At the linear response in PBEsol level, AlB2-type NbB2 in P6/mmm shows a λ of 0.69. Measurements on NbB2 (P6/mmm) find an electron–phonon coupling constant of 0.36 (polycrystal, by McMillan's formula, McMillan formula from calorimetric Tc and Debye temperature). At the linear response in r²SCAN level, LaPdSn3 in I4mm shows a λ of 0.33. According to linear response in PBEsol, RaPd2P in P4/nmm has a λ of 0.53. At the linear response in PBEsol level, LiCa in Pm-3m shows a λ of 0.18. According to linear response in r²SCAN, Li2Ti4N5 in P-3m1 has a λ of 0.98. According to linear response in r²SCAN, Ti5ON4 in R-3m has a λ of 1.34. At the linear response in PBEsol level, LiLu2Te3 in Immm shows a λ of 0.37. At the linear response in PBEsol level, SrYIr4 in F-43m shows a λ of 1.43. According to linear response in r²SCAN, Sr2RhH6 in Fm-3m has a λ of 0.20. According to linear response in r²SCAN, ZrTcSb in I4/mmm has a λ of 0.64. According to linear response in r²SCAN, LiCuH3 in Pm-3m has a λ of 0.76. According to linear response in PBEsol, ScRhCu3Zn in R3m has a λ of 0.42. According to linear response in PBEsol, CaInSn2 in P4/mmm has a λ of 0.74. According to linear response in PBEsol, B2 ScIr in Pm-3m has a λ of 0.04. At the linear response in PBEsol level, PdGaSb in F-43m shows a λ of 0.57. According to linear response in PBEsol, BaAg2Tl in Pmma has a λ of 0.53.